DFT results

According to HSE06, orthorhombic Au₂SiSe₃ (Imm2) has a V/N of 24.5 Å³/atom.

According to r2SCAN, hexagonal TiPdIn (P6₃/mmc) has a V/N of 17.2 Å³/atom.

At the r2SCAN+rVV10 level, monoclinic TeSe₂ (C2) shows a V/N of 28.9 Å³/atom.

According to r2SCAN, orthorhombic Au₃Ag (Pmm2) has a V/N of 17.5 Å³/atom.

At the MACE-MPA-0 (machine-learned potential) level, Li7AgO4 (P-43m) shows a V/N of 9.7 Å³/atom.

According to TM, cubic TiPH (F-43m) has a V/N of 14.0 Å³/atom.

According to r2SCAN, monoclinic Sr₂CrNbO₆ (C2/m) (under 6 GPa) (remark: not the ground state) has a V/N of 11.9 Å³/atom.

According to r2SCAN, hexagonal CdS has a V/N of 25.5 Å³/atom. Measurements on it find a volume of 25.12 Å³/atom (diffraction).

At the PBEsol level, cubic NaCa₄B₃N₆ (Im-3m) shows a V/N of 13.3 Å³/atom.

According to SevenNet-0 (machine-learned potential), Ba3Sr4O7 (Immm) (-2.4% uniaxial strain along [001]) has a V/N of 19.4 Å³/atom.

At the PBEsol level, tetragonal Hf₂RhAu₃ (P4mm) shows a V/N of 17.4 Å³/atom.

At the HSE06 level, hexagonal ZrTi₂N₃ (P-6m2) shows a V/N of 10.2 Å³/atom.

At the PET-OMat-S (machine-learned potential) level, tetragonal Pb₂MgSnTe₄ (P4mm) shows a V/N of 32.9 Å³/atom.

According to r2SCAN+rVV10, trigonal BaTiV₂O₈ (P-3m1) has a V/N of 15.4 Å³/atom.

According to r2SCAN, tetragonal CaMn₂Bi₂ (I4/mmm) (under 0.5 GPa) has a V/N of 26.6 Å³/atom.

According to PBEsol, In4Si3GeO14 (R-3m) has a V/N of 9.8 Å³/atom.

According to r2SCAN, orthorhombic SrAl (Cmcm) has a V/N of 33.9 Å³/atom.

At the HSE06 level, orthorhombic NaLi₂Bi (Immm) shows a V/N of 20.9 Å³/atom.

According to HSE06, rhombohedral Cs₂KInCl₆ (R-3) has a V/N of 33.8 Å³/atom.

At the LDA level, In6P3AsSb2 (P3m1) (-1.5% uniaxial strain along [1-100]) shows a V/N of 28.0 Å³/atom.

At the r2SCAN+D3(BJ) level, monoclinic AlGaPBi (Cc) shows a V/N of 25.1 Å³/atom.

According to r2SCAN, tetragonal Ti₄PtLi (P4/mmm) ((110) plane strained biaxially by -0.8%) has a V/N of 16.6 Å³/atom.

According to PBEsol, Cd2SnSiN4 (I-4) has a V/N of 13.5 Å³/atom.

According to r2SCAN, FeSi-type RuSi (-0.5% axial strain in the [110] direction) has a V/N of 13.0 Å³/atom.

According to LDA, NaCu3Se2 (P-3m1) (remark: doubtful: it relaxed to a cell whose proportions differ from the given one's by over 8%) has a V/N of 20.1 Å³/atom.

At the MACE-MPA-0+D3(BJ) (machine-learned potential) level, monoclinic CaOBr (C2/m) shows a V/N of 21.9 Å³/atom.

At the r2SCAN50 level, orthorhombic Cs₄Au₂BiSb (Amm2) shows a V/N of 43.0 Å³/atom.

According to r2SCAN+D4, orthorhombic Cs₂Rb₃AgO₂Te (Pmm2) has a V/N of 35.9 Å³/atom.

At the LDA level, triclinic Ag₂InAlTe₂Se₂ (P1) shows a V/N of 27.8 Å³/atom.

At the LDA level, triclinic Ag₂InGaSeTe₃ (P1) shows a V/N of 29.4 Å³/atom.

According to SG4, tetragonal KCu₂As₂ (I4/mmm) has a V/N of 18.2 Å³/atom.

According to r2SCAN, Ba3NiO4 (R-3c) (+2.4% uniaxial strain along [11-20]) has a V/N of 18.6 Å³/atom.